Simulation summary

[r²SCAN] Al₃Co₇(100) [C2/m]: specific surface energy = 2.4 J/m²
[DD-r²SCANH] lime (CaO): calculated band-gap energy = 6.7 eV; vs lab value: band gap = 6.9 eV (direct, from optical data)
[Boltzmann equation in r²SCAN] Sc4SeS5 [Cm], temperature: 300: orientation-averaged phonon thermal conductivity at 300 K from r²SCAN Boltzmann transport calculations = 4.47 W/(m K), lattice thermal conductivity along the least conductive direction at 300 K (BTE, r2SCAN) = 4.10 W/(m K), max-to-min anisotropy ratio of the phonon thermal conductivity at 300 K from r²SCAN BTE calculations = 1.18, mean ratio of phonon line width to phonon frequency at 300 K (DFT-BTE, r2SCAN) = 1.35 %, proportion of κL due to wave-like phonon tunnelling at 300 K (Boltzmann equation, r2SCAN) = 4.56 %
[a photodiode's simulation (drift-diffusion, with HSE06's gap and AMSET on r²SCAN's bands)] InYO₃ [I2₁2₁2₁], wavelength: 213, thickness: 1000, diameter: 30, bias: 2, gap: HSE06, bands: semilocal: PD bandwidth = 21.93 GHz, quantum efficiency at a wavelength of 213 nm = 100 %, η × f_3dB = 21.93 GHz, saturation photocurrent per unit area = 2730.7 A/cm²
[HSE] Sc₄TlN₃ [P6₃/mmc] (remark: without scattering by electrons; metallic, and in good metals electrons carry most of the heat; the lattice part leaves out scattering by electrons, so may be too high): HSE06 lattice thermal conductivity in the a direction at 300 K from the phonon BTE = 21.78 W/(m K), lattice thermal conductivity along the b axis at 300 K from the Boltzmann transport equation with HSE06 = 21.78 W/(m K), lattice part of the thermal conductivity parallel to c at 300 K (Boltzmann transport theory, HSE06 hybrid DFT) = 7.71 W/(m K), isotopically pure mean κL at 300 K (HSE06, BTE) = 17.19 W/(m K), HSE06 BTE lattice thermal conductivity κL in the best-conducting direction at 300 K = 21.78 W/(m K)
[r²SCAN] CaAu2Zn3 [P6/mmm], (10-11) surface: specific surface energy = 1.1 J/m²
[r²SCAN+rVV10, for the best-conducting or the mean polarisation] Ba2ZnIn7 [P4mm] (remark: above a zero of ε1 at 1.29 eV that is too damped to count): energy of the first plasmon for the polarisation of highest conductivity or averaged over polarisations = 10.66 eV
[GGA-PBEsol] WC-type HfS: cell volume per atom = 17 Å³ per atom
[r²SCAN] Al₂Cr₃TiC₂ [P3m1]: formation energy per atom = -0.3 eV per atom
[HSEsol] MgZn2Se3 [Cmc21]: calculated minimum direct energy gap = 2.82 eV, calculated E_gap with SO coupling = 2.68 eV, D_calc = 4.61 g/cc, energy relative to competing phases = 18 meV/atom
[HSE] ordered Mg₀.₂₅Hg₀.₂₅Zn₀.₅S [I-4]: formation energy per atom = -0.9 eV per atom
[r²SCAN+rVV10] Ag₃NSeO₃(11-20) [R3c]: IP = 5.3 eV
[HSE06, on the structure from optB88-vdW] alpha-SnS: ion-clamped dielectric constant from the HSE06 hybrid functional = 11.83; vs lab value: electronic permittivity = 19 (single crystal, along b, 300 K, oscillator fit to polarised far-infrared reflectivity)
[Boltzmann equation in PET-MAD, on a structure that the potential relaxed and DFT didn't] CdLi₂GeSe₄ [Pmn2₁], temperature: 300: off-diagonal fraction κOD/κL at 300 K (phonon Boltzmann transport, MLFF) = 2.00 %, fraction of the scattering of heat-carrying phonons arising from four-phonon (4ph) processes at 300 K in a Boltzmann transport calculation with a machine learning interatomic potential (MLIP) = 12.0 %, MFP below which phonons contribute 50% of κ_lat at 300 K (ML potential, BTE) = 87.3 nm, MLIP lattice thermal conductivity in the a direction at 300 K from the phonon BTE = 4.08 W/(m K), bb component of the lattice thermal conductivity tensor at 300 K (BTE with MLIP force constants) = 2.37 W/(m K), c-axis κ_lat at 300 K from Boltzmann transport with a machine-learned force field = 3.89 W/(m K)
[r²SCAN, harmonic] Ca₂RaO₃ [P-3m1]: lowest zone-centre optical mode frequency calculated with r2SCAN (negative if imaginary) = 71 1/cm, r2SCAN maximum zone-center phonon frequency without the nonanalytic correction = 483 1/cm, lowest r2SCAN phonon frequency at zone-boundary points q = G/2 (negative if imaginary) = 37 1/cm, max. imag. phonon freq. (r2SCAN, listed as negative, 0 if none) = 0 1/cm, highest lattice vibrational frequency from the r2SCAN meta-GGA = 504 1/cm, centre of gravity of the r²SCAN vibrational density of states = 228 1/cm
[r²SCAN] GaMn₃V₂ [P-3m1]: net magnetization = 0.7 μB/atom
[r²SCAN] ErNi3Al9 [R32], (01-18) surface, no spin: vacuum work function = 4.1 eV
[r²SCAN+rVV10] LiZr2Sb3 [P-4m2]: shear modulus = 41 GPa, Young's modulus E = 106 GPa
[HSE] ordered ZnTe₀.₂Se₀.₈ [I-4]: calculated minimum direct energy gap = 2.38 eV
[G₀W₀@r²SCAN] In₄Ca [C2/m]: G0W0 electron lifetime at 2 eV = 10.5 fs, electron IMFP at 2 eV (G0W0) = 5.3 nm, electron IMFP at 5 eV (G0W0) = 0.8 nm, τh at 2 eV (G₀W₀) = 9.7 fs, inelastic mean free path (IMFP) of 2 eV holes from G₀W₀ = 5.6 nm
[r²SCAN] MoGeAs [C2/m]: cell volume per atom = 17 Å³ per atom
[HSEsol] Sn₂InLiSe₆ [Cc]: net magnetization = 0.0 μB/atom
[HSE] SnBi₂Te₄ [R-3m] (remark: without spin-orbit coupling): calculated band-gap energy = 0.7 eV
[r²SCAN] Pd₅MnMg₂ [Pbam]: net magnetization = 0.0 μB/atom
[GGA-PBEsol] Hf₃NaN₄(0001) [P6₃/mmc]: vacuum work function = 2.3 eV
[r²SCAN] Cu₄MgNd [F-43m]: cell volume per atom = 16 Å³ per atom
[r²SCAN+rVV10] SnHfO₄ [Cmmm]: compression modulus = 221 GPa
[r²SCAN+U] Mo2O3 [R-3c]: lowest optical phonon frequency at Γ = 180 1/cm
[r²SCAN+rVV10] IrRbS₂ [R-3m]: binding energy of the indirect exciton with lattice screening = 0.0563 eV, EB of the lowest-lying exciton with ionic screening included = 0.0563 eV, phonon-screened radius of the lowest exciton = 13.6 angstrom, ħω_ph at 90% of cumulative ionic screening = 39 meV, relative drop in exciton Eb due to ionic polarisation (lowest state, direct or indirect) = 22 %
[r²SCAN] Lu2Mn2O7 [Fd-3m]: largest atomic magnetic moment = 2.57 μ_B, magnetization = 0.59 T, energy gain of the FM state over the most stable alternative spin configuration = 1 meV per magnetic atom; vs lab value: saturation moment per atom = 0.4727 μB (powder, 5 K, magnetization versus field)
[time-dependent LDA] AlMgDy [P-62m]: position of the main maximum of −Im(1/ε) in TD-DFT = 13.0 eV
[anisotropic Eliashberg theory in r²SCAN] Y4ZrRh5 [P4/mmm]: Tc (anisotropic Eliashberg, r2SCAN, any SOC correction included) = 0.0 K